SevenNet-0 (machine-learned potential) run on BaFe2Se3 in Pnma (remark: not the ground state) finished: ΔH_f = -0.86 eV/atom
PET-MAD-S 1.6 (machine-learned potential) run on IrTe2 (iridium ditelluride) in C2/m finished: ΔH_f = -0.34 eV/atom
PET-MAD-S 1.6 (machine-learned potential) run on Zn3PbSn2As5P in I2_12_12_1 finished: ΔH_f = -0.21 eV/atom
r2SCAN run on beta-Si3N4 in P63/m (remark: doubtful: it includes the strain energy of another functional's geometry) finished: ΔH_f = -1.33 eV/atom [expt.: formation enthalpy = -828 kJ/mol, or -1.226 eV/atom (powder, 298.15 K, fluorine combustion calorimetry)]
PBE run on ordered Cd0.6Hg0.2Zn0.2Se in Cm (remark: doubtful: it includes the strain energy of another functional's geometry) finished: ΔH_f = -0.54 eV/atom
PET-MAD-S 1.6 (machine-learned potential) run on ordered Hf0.8Zr0.2C in C2/m finished: ΔH_f = -1.11 eV/atom
PBE+D3(BJ) run on HfTaSn2S8 in P2/m finished: ΔH_f = -0.92 eV/atom
PBE+D3(BJ) run on ordered Bi2S2.5Te0.5 in C2/m finished: ΔH_f = -0.39 eV/atom